Computed values

- VTi<sub>3</sub>Si<sub>2</sub>Ge<sub>2</sub> (Pm): GGA-PBEsol volume 14.7 Å³ per atom
- Sc<sub>6</sub>RhP<sub>2</sub> (P-62m): r²SCAN volume 19.2 Å³ per atom
- LaPdAl<sub>4</sub>Ge<sub>2</sub> (R-3m): r²SCAN volume 20.4 Å³ per atom
- Mo<sub>5</sub>W (P4/mmm): HISS volume 15.4 Å³ per atom
- Pb6S5 (C2/m), +2% biaxial strain in the (001) plane: HISS volume 27.9 Å³ per atom
- Cd<sub>2</sub>HgZnSe<sub>3</sub>S (Pmm2), +2.4% biaxial strain in the (001) plane: GGA-PBEsol volume 26.1 Å³ per atom
- RbKPdBr4 (Pmmm), at 6 GPa: LDA volume 25.7 Å³ per atom
- LuCoSi (P4/nmm): HISS volume 16.3 Å³ per atom
- LiMoOsAl (F-43m), +1.2% biaxial strain in the (001) plane: r2SCAN+SOC volume 13.9 Å³ per atom
- InGaN<sub>2</sub> (P3m1), -3% uniaxial strain along [0001]: r²SCAN volume 13.3 Å³ per atom
- CaLa<sub>2</sub>Mg (P4/mmm): GGA-PBEsol volume 33.6 Å³ per atom
- PtAuAg<sub>2</sub> (P4mm): r²SCAN volume 16.7 Å³ per atom
- Zr<sub>2</sub>Nb<sub>2</sub>CN<sub>3</sub> (P4mm): GGA-PBEsol volume 11.3 Å³ per atom
- Ti<sub>2</sub>Pt<sub>2</sub>NiCuAl<sub>2</sub> (P-4m2), -1% uniaxial strain along [001]: MACE-MPA-0 (machine-learned potential) volume 14.3 Å³ per atom
- MnGa (P2<sub>1</sub>3): r²SCAN volume 14.5 Å³ per atom
- In<sub>2</sub>Ga<sub>5</sub>As<sub>7</sub> (R3m): HSEsol volume 23.8 Å³ per atom
- Ta3Pd (Pm-3n): LDA volume 16.5 Å³ per atom
- V<sub>3</sub>C (Cmcm): r2SCAN+D3(BJ)-ATM volume 10.6 Å³ per atom
- Y<sub>2</sub>ZrP<sub>3</sub> (I4/mmm), -1% biaxial strain in the (001) plane: N12 volume 19.4 Å³ per atom
- Mg<sub>5</sub>ZnO<sub>6</sub> (P-3m1): PET-MAD-S 1.6+D3(BJ) (machine-learned potential) volume 9.2 Å³ per atom
- D019 WIr<sub>3</sub>: HISS volume 14.1 Å³ per atom [observed: volume 14.35 Å³/atom (diffraction)]
- Te (P3<sub>1</sub>21), at 0.5 GPa: r²SCAN volume 35.0 Å³ per atom [observed: Te (P3121) at ambient pressure: volume 33.99 Å³/atom (diffraction)]
- 3C-SiC (F-43m): r²SCAN volume 10.3 Å³ per atom [observed: volume 10.35 Å³/atom (diffraction)]
- RuAu<sub>5</sub> (Cmmm): r2SCAN+rVV10 volume 16.9 Å³ per atom